DFT results

[HSE06] Y2AuZn5 in P21/m, neutral Y-on-Au antisite defect (Y_Au), 32-atom supercell, referenced to the pure elements (remark: doubtful: it includes the strain energy of another functional's geometry): formation enthalpy = 2.84 eV
[SevenNet-0 (machine-learned potential)] HfSn4SSe9, P incorporated on the Se sublattice (P_Se) (site 2 of 9) in a sheet, on 1 of 18 sublattice sites: substitutional energy = 1.15 eV
[HSE06] Al4PAs3 in I-42m, Sb substituting for P, 1 in 5: calculated largest energy gap near the Fermi level = 1.968 eV, calculated electronic gap between occupied and empty levels = 1.968 eV
[TPSS] FeB4 in Pnnm (remark: doubtful: it includes the strain energy of another functional's geometry): heat of formation = -0.17 eV atom⁻¹
[MS1] La2Y4Sn3O2 in I4/mmm (remark: doubtful: it includes the strain energy of another functional's geometry): heat of formation = -1.66 eV atom⁻¹
[PBEsol] InAs, Ti incorporated on the In sublattice (Ti_In), on 1 of 16 sublattice sites: calculated electronic gap between occupied and empty levels = 0.000 eV
[MS-B86bl] HfZrSeSTe2 in C2/m (remark: doubtful: it includes the strain energy of another functional's geometry): ΔH_mix relative to HfZrSe2Te2 (P-3m1) and HfZrS2Te2 (P-3m1) = 0.260 meV atom⁻¹
[PBEsol] Sc2BiS in R-3m, Cl substituting for S, 1 in 7: substitutional energy = 1.32 eV
[HSE12s] Hf3CP in Cmcm, S incorporated on the C sublattice (S_C), on 1 of 6 sublattice sites: density of electronic states g(E) within roughly 0.4 eV on either side of the Fermi level = 0.280 states/eV per atom
[HSE06+D3(BJ)] CdSn3Zn2O6 in Pm, S incorporated on the O sublattice (S_O) (site 3 of 6), on 1 of 12 sublattice sites: calculated largest energy gap near the Fermi level = 0.725 eV, calculated electronic gap between occupied and empty levels = 0.725 eV
[PBEsol] YTaN2 in Pnma, (010) surface, 8.0 Å film: density of electronic states g(E) within roughly 0.2 eV on either side of the Fermi level = 0.379 states/eV per atom
[r2SCAN] TaRh2 (010) in Cmmm, 6.0-Å-thick slab: density of electronic states g(E) within roughly 0.2 eV on either side of the Fermi level = 0.568 states/eV per atom
[TASK] AlTiTaO6 (100) in P42nm, 9.2-Å-thick slab: CBM depth below vacuum = 4.63 eV
[rVV10] TaB2 (100) in I41/amd, 9.5-Å-thick slab: density of electronic states g(E) within roughly 0.2 eV on either side of the Fermi level = 0.246 states/eV per atom
[mBEEF] Mg3Zr4 (0001) in P63/m, 5.0-Å-thick slab (remark: doubtful: it includes the strain energy of another functional's geometry): surface energy per unit area = 1.15 J/m²
[PET-OMat-S (machine-learned potential)] YCuS2 in P212121: volume = 20.1 Å³/atom [measured: YCuS2 (Pnma): volume = 21.06 Å³/atom (diffraction)]
[SCAN] NbWGe4 (110) in C2/m, 6.2-Å-thick slab: density of electronic states g(E) within roughly 0.2 eV on either side of the Fermi level = 0.575 states/eV per atom
[GAM] YbZnPb in P63mc (remark: doubtful): density of electronic states g(E) within roughly 0.2 eV on either side of the Fermi level = 0.215 states/eV per atom
[HSE06] Co2Sb3 in R-3c: calculated energy band gap = 0.00 eV
[r2SCAN] MnP-type PdSi (110), 4.4-Å-thick slab: vacuum work function = 4.81 eV
[r2SCAN] V3S4 in P63/m, Sn incorporated on the vanadium sublattice (Sn_V), on 1 of 12 sublattice sites: substitutional energy = 3.86 eV
[r²SCAN+rVV10] MgY6Ru5 in C2/m, Fe incorporated on the Ru sublattice (Fe_Ru) (site 3 of 3), on 1 of 10 sublattice sites: density of electronic states g(E) within roughly 0.4 eV on either side of the Fermi level = 0.556 states/eV per atom, spin polarisation in the vicinity of the Fermi level = -8.09 %, total spin magnetic moment of the cell = 2.764 μ_B, largest on-site spin moment = 2.987 μ_B
[HSE06] ScCu5 in F-43m, neutral Cu vacancy defect (Vac_Cu) (16-fold site), 48-site supercell (remark: doubtful: a label or description may not fit the structure that was computed): density of electronic states g(E) within roughly 0.4 eV on either side of the Fermi level = 0.408 states/eV per atom
[HISS] Cs2MnSnTe4 (001) in Fddd, 19.0-Å-thick slab: total magnetic moment per atom = 0.62 μB/atom